| crystal | symmetry | case | theory | remark | result | expt. |
|---|---|---|---|---|---|---|
| ReTc<sub>3</sub> | #221 | - | DFT-PBEsol | - | logarithmic average frequency of the Eliashberg function α²F(ω) with spin-orbit effects 17.4 meV; defect-free London length λ<sub>L</sub> with spin-orbit effects included 30 nm; clean-limit coherence length with SOC 27 nm; superconducting gap variation over the Fermi surface with SOC 45 %; λ⟨ω²⟩ with SOC 388 meV² | - |
| KAsSe<sub>2</sub> | #40 | - | r²SCAN+rVV10 | - | atomic volume 33.4 Å³/atom | KAsSe2 (P1): volume 30.79 Å³/atom (diffraction) |
| TiNiCu | I4mm | element: Cu | r²SCAN+rVV10 | - | principal component of the electric field gradient at the copper nucleus -1.70 10²¹ V/m²; EFG asymmetry parameter η at Cu 0.00; C<sub>Q</sub>(⁶³Cu) 9.06 MHz; ⁶³Cu NQR frequency 4.53 MHz | - |
| Bi2MgTiO6 | P21/c | - | DFT-r2SCAN | without LO-TO splitting | ω<sub>max</sub>(Γ) 663 1/cm | - |
| Li<sub>3</sub>CoMnO<sub>5</sub> | #12 | - | r²SCAN+U | - | ρ 4.39 g/cc; ΔE vs. competing phases 18 meV atom⁻¹ | - |
| LaNi<sub>3</sub>B<sub>2</sub> | #191 | - | DFT-r2SCAN | - | atomic volume 11.7 Å³/atom | - |
| Zn<sub>2</sub>F<sub>5</sub> | #65 | - | r²SCAN+rVV10 | - | formation energy -2.19 eV atom⁻¹ | - |
| BaNi<sub>2</sub>Sb<sub>2</sub> | #139 | - | DFT-r2SCAN | - | ρ 7.21 g/cc; ΔE vs. competing phases 20 meV atom⁻¹; cohesive energy 3.87 eV atom⁻¹; N(E<sub>F</sub>) 0.54 per eV per atom | - |
| NaInTeSe | #24 | - | at 1550 nm, r²SCAN carried to HSE06's gap by Miller's rule | - | maximum SHG coefficient d for all-parallel polarizations at 1550 nm 29.93 pm/V; orientationally averaged second-order non-linear coefficient d for a 1550 nm pump 21.91 pm/V; NLO FOM d²/n³ (phase-matched, 1550 nm) 0.00 pm²/V²; highest phase-matchable effective SHG coefficient at 1550 nm 0.00 pm/V | - |
| LaPt<sub>2</sub>B | #180 | NSP calculation | DFT-r2SCAN | - | ρ 12.63 g/cc; cohesive energy 6.36 eV atom⁻¹; N(E<sub>F</sub>) 0.256 per eV per atom | - |
| YTeSe | Immm | - | r²SCAN+rVV10 | - | net magnetization 0.00 Bohr magnetons per atom | - |
| ThPo | #221 | - | DFT-r2SCAN | - | logarithmic average phonon frequency ω<sub>log</sub> in r2SCAN 10.4 meV; λ<sub>ep</sub>⟨(ħω)²⟩ with the r²SCAN functional 15 meV² | - |